First-principles data

When BaS (P63/mmc) (started as NiAs type) is calculated with PET-OMAD-S (machine-learned potential), the formation energy is -2.01 eV/atom. Experiment gives BaS (Fm-3m) a formation enthalpy of -460 kJ/mol, or -2.384 eV/atom (298 K, tabulated standard enthalpy).
We ran rev-vdW-DF2 on CdSn2O3 (P4/nmm) and found that its formation energy is -1.17 eV/atom.